## pyrite-type CdSe2
PBEsol results
computed largest eigenvalue gap in the neighborhood of the Fermi level: 0.553 eV
computed energy separation between the highest filled and lowest empty states: 0.553 eV

## orthorhombic Hf3Ge3N8 (Imm2)
PBE results
computed largest eigenvalue gap in the neighborhood of the Fermi level: 0.911 eV
computed energy separation between the highest filled and lowest empty states: 0.911 eV

## wurtzite MgO, neutral magnesium self-interstitial, supercell of 36 atoms
revTPSS results
computed largest eigenvalue gap in the neighborhood of the Fermi level: 3.120 eV
computed energy separation between the highest filled and lowest empty states: 0.000 eV
observed: undoped MgO (rock-salt, Fm-3m): band gap = 7.8 eV (approximate)

## inverse spinel SnMg2O4 (Imma)
HSE03 results
computed largest eigenvalue gap in the neighborhood of the Fermi level: 3.965 eV
computed energy separation between the highest filled and lowest empty states: 3.965 eV

## rhombohedral BiNbLi2O6 (R3), neutral antisite bismuth on the niobium sublattice, supercell of 40 atoms
r2SCAN results
remark: doubtful: the result may have an error that comes from the set-up or the analysis
computed largest eigenvalue gap in the neighborhood of the Fermi level: 1.847 eV

## monoclinic ZnSiO3 (C2/m), neutral vacancy on the zinc sublattice, supercell of 30 atoms
PBEsol results
computed largest eigenvalue gap in the neighborhood of the Fermi level: 2.898 eV
computed energy separation between the highest filled and lowest empty states: 0.000 eV

## tetragonal WO3 (P-421m), substitutional tantalum impurity at the tungsten site, 12.5% Ta-doped
revTPSS results
remark: doubtful: the cells may differ in a second way, such as a distortion that only some of them made, so their differences needn't come from the stated change
computed largest eigenvalue gap in the neighborhood of the Fermi level: 1.560 eV
observed: WO3 (P21/c): band gap = 2.6 eV (n-type)

## rhombohedral SnHfZn2O6 (R3)
HSE06@PBE results
computed largest eigenvalue gap in the neighborhood of the Fermi level: 4.265 eV
computed energy separation between the highest filled and lowest empty states: 4.265 eV

## rhombohedral In3BiO6 (R3)
HSEsol results
computed largest eigenvalue gap in the neighborhood of the Fermi level: 2.843 eV
computed energy separation between the highest filled and lowest empty states: 2.843 eV

## monoclinic Al2GaPAs2 (Cm), neutral vacancy on the aluminum sublattice (next to 2 As and 2 P), supercell of 36 atoms
LDA results
remark: doubtful: the moment doesn't fit the electron count, so bands are partly filled on this k-mesh
computed largest eigenvalue gap in the neighborhood of the Fermi level: 1.234 eV
computed energy separation between the highest filled and lowest empty states: 0.000 eV

## trigonal CdAs2O6 (P-31m)
PBEsol+D3(BJ) results
computed largest eigenvalue gap in the neighborhood of the Fermi level: 2.249 eV
computed energy separation between the highest filled and lowest empty states: 2.249 eV

## monoclinic Ca2Sr3O5 (C2/m), substitutional scandium impurity at the strontium site (site 2 of 2), 1/9 substitution
LDA results
computed largest eigenvalue gap in the neighborhood of the Fermi level: 3.173 eV
computed energy separation between the highest filled and lowest empty states: 0.000 eV

## Al2PAs (Pmn21), neutral H interstitial, 32-atom cell
PBEsol results
computed largest eigenvalue gap in the neighborhood of the Fermi level: 0.878 eV
computed energy separation between the highest filled and lowest empty states: 0.000 eV

## scheelite-type MoSrO4 (I41/a), neutral oxygen self-interstitial, supercell of 24 atoms
PBE0@PBE results
computed largest eigenvalue gap in the neighborhood of the Fermi level: 5.841 eV
computed energy separation between the highest filled and lowest empty states: 5.841 eV

## CdZnSSe (Pmm2), neutral Zn vacancy, 32-atom cell
PBE results
computed largest eigenvalue gap in the neighborhood of the Fermi level: 1.044 eV
computed energy separation between the highest filled and lowest empty states: 0.000 eV
observed: Cd0.5Zn0.5S0.5Se0.5 (wurtzite, P63mc): band gap = 2.43 eV (film, 300 K, optical transmission)

## monoclinic GaScY6N8 (C2/m), neutral antisite gallium on the yttrium sublattice (site 3 of 3), supercell of 32 atoms
B3LYP results
computed largest eigenvalue gap in the neighborhood of the Fermi level: 2.151 eV
computed energy separation between the highest filled and lowest empty states: 2.151 eV